First-principles data

crystal; space group; case; functional; remark; result; measured
K3TmU3O12; R-3m; -; r2SCAN meta-GGA; -; bulk modulus K 132 GPa; -
NiF; Cmmm; -; r²SCAN+U; -; volume per atom 11.1 Å^3/atom; -
CuPSe3; R-3; -; DFT (PBEsol); -; heat of formation -0.08 eV atom⁻¹; -
HgCdTe2; Ibam; -; r²SCAN+rVV10; -; "theoretical density 7.23 g/cm3; E_coh 2.07 eV atom⁻¹"; -
NaSnP; P63mc; -; optB86b-vdW; -; calculated VBM–CBM gap 0.56 eV; band gap 0.95 eV (powder, diffuse reflectance)
Na2HfSe3; C2/c; -; r²SCAN+rVV10; -; calculated VBM–CBM gap 1.98 eV; -
CdIBr; Pmn21; -; HSE06+D3; -; net magnetic moment μ 0.00 μB per atom; -
Li5Pt3Sb3; I-4m2; wavelength: 633, thickness: 10; DFT (PBEsol); -; "CIELAB a* 35; CIELAB b* 28; C*_ab 45; solar absorptance of a flat surface 33 %; visible light transmission (VLT) at 10 nm film thickness 77 %; width of the photon-energy interval showing hyperbolic behaviour 0.00 eV"; -
Zr2SnB; P63/mmc; -; r2SCAN meta-GGA; -; calculated VBM–CBM gap 0.00 eV; -
Tl2SnO3; Pnma; -; HSE06 hybrid DFT; -; "calculated min. direct gap 1.90 eV; bandgap calculated with spin–orbit coupling (SOC) 1.69 eV"; -
Ba2CdSi2O7; P-421m; -; r2SCAN meta-GGA; -; net magnetic moment μ 0.00 μB per atom; -
RbAgTe; P63/mmc; -; a fit to the RPA's screening (on r²SCAN's bands); -; screening parameter μ 1.14 Å⁻¹; -
TeF4; P212121; -; HSE06 hybrid DFT; -; calculated VBM–CBM gap 5.67 eV; -
LiSCN; R3m; -; HSE06 hybrid DFT; -; heat of formation -0.30 eV atom⁻¹; -
Li2ZnGeO4; I-4m2; -; r2SCAN meta-GGA; or more; largest principal effective mass of holes 50 mₑ; -
Nb5W; Cmmm; -; DFT (PBEsol); -; "logarithmic average phonon frequency ω_log 14.5 meV; λ_L (clean limit) 35 nm; coherence length ξ of the defect-free superconductor 46 nm; superconducting gap variation over the Fermi surface 41 %; λ⟨ω²⟩ 295 meV²"; -